Formula  Space group  Case  measured  Theory  Remark  Result
Ni<sub>3</sub>PtGe<sub>4</sub>  No. 6  -  -  optB86b-vdW  doubtful: it includes the strain energy of another functional's geometry  formation energy -0.35 eV/atom
NiPtCoFe<sub>5</sub>  No. 123  uniaxial strain ε = -1.6% along [010]  -  MACE-MPA-0 (machine-learned potential)  -  energy relative to the unstrained cell 0.850 meV/atom; uniaxial stress, positive in tension -1.340 GPa
Janus SnSSe  -  -  SnSSe (alloy, P-3m1): band gap = 1.59 eV (nanostructure, diffuse reflectance)  HSE06@PBE  -  calculated band gap 1.46 eV
cubic KLaTiNbO₆  F4̄3m, #216  -  -  SevenNet-0 (machine-learned potential)  -  formation energy -2.86 eV/atom
Na2MgZnAs2  P-4m2  +2% biaxial strain in the (001) plane, other dimensions held  -  PET-MAD-S 1.6 (machine-learned potential)  without LO-TO splitting  highest zone-center phonon 302 cm-1
SrPbCl4  R-3m  -  -  DFT-LDA  -  bulk modulus 48 GPa
Al<sub>3</sub>Cu<sub>3</sub>Ni<sub>2</sub>  No. 12  -  -  r2SCAN meta-GGA  -  volume 12.2 Å³/atom
γ-AlTi  No. 123  -  -  DFT-LDA  -  elastic constant C13 98.14 GPa; elastic constant C33 185.5 GPa; elastic constant C44 125.6 GPa
BaSrZr2O6  Amm2  +3% biaxial strain in the (001) plane  -  DFT (PBEsol)  -  electron effective mass 0.50 m_e
AgCrO2  C2/m  +1.5% biaxial strain in the (010) plane, other dimensions held  -  DFT (PBEsol)  -  mean distance to the nearest neighbour 2.022 Å; shortest distance from Cr to its first shell of neighbours 1.984 Å; longest distance from Cr to its first shell of neighbours 1.990 Å
CdPbSeTe  No. 156  -  -  DFT-LDA  -  hole mass (harmonic mean over directions) 0.524 m_e
ordered InTe<sub>0.5</sub>Se<sub>0.25</sub>S<sub>0.25</sub>  No. 42  ε<sub>biax</sub> = +1% in the (010) plane  -  DFT-LDA  -  energy relative to the unstrained cell 1.172 meV/atom; mean in-plane stress, positive in tension 0.676 GPa
WTa  No. 141  -  -  EAM (force field)  -  volume 16.8 Å³/atom
InAlN2  Pna21  -  -  DFT (PBEsol)  -  energy relative to the P3m1 structure -104.6 meV/atom
ordered PbS<sub>0.6</sub>Se<sub>0.4</sub>  No. 166  ε<sub>biax</sub> = +1.5% in the (0001) plane  -  PET-OMAD-S (machine-learned potential)  -  energy relative to the unstrained cell 1.967 meV/atom; mean in-plane stress, positive in tension 0.796 GPa
NdNaO<sub>2</sub>  No. 141  -  -  MACE-MPA-0 (machine-learned potential)  -  volume 15.9 Å³/atom
ordered Mg<sub>0.5</sub>Hg<sub>0.5</sub>O  No. 156  -  -  r2SCAN+D4  doubtful: the result may have an error that comes from the set-up or the analysis  bulk modulus 192 GPa
AgWK<sub>2</sub>Br<sub>6</sub>  No. 225  -  -  DFT (PBEsol)  -  volume 29.5 Å³/atom
ordered Mg<sub>0.2</sub>Zn<sub>0.8</sub>Se  No. 160  -  -  PET-OMat-S (machine-learned potential)  without LO-TO splitting  highest zone-center phonon 312 cm-1
Ta<sub>2</sub>HfVSi<sub>2</sub>  No. 38  at a pressure of 6 GPa  -  DFT-LDA  -  volume 15.0 Å³/atom
AgAl  No. 12  under biaxial strain of +1% in the (100) plane, other dimensions fixed  -  optB88-vdW  -  density of states within about 0.2 eV of the Fermi level 0.375 states/eV per atom; mean Fermi velocity 9.639 10⁵ m/s
TaS<sub>2</sub>  -  free-standing 2D crystal  -  BLYP  -  density of states within about 0.2 eV of the Fermi level 0.623 states/eV per atom
HfGeSi<sub>2</sub>O<sub>8</sub>  No. 6  -  -  MACE-MPA-0 (machine-learned potential)  -  bulk modulus 239 GPa
rutile MnO<sub>2</sub>  -  -  volume = 9.26 Å³/atom (diffraction)  DFT (PBE)  -  volume 9.4 Å³/atom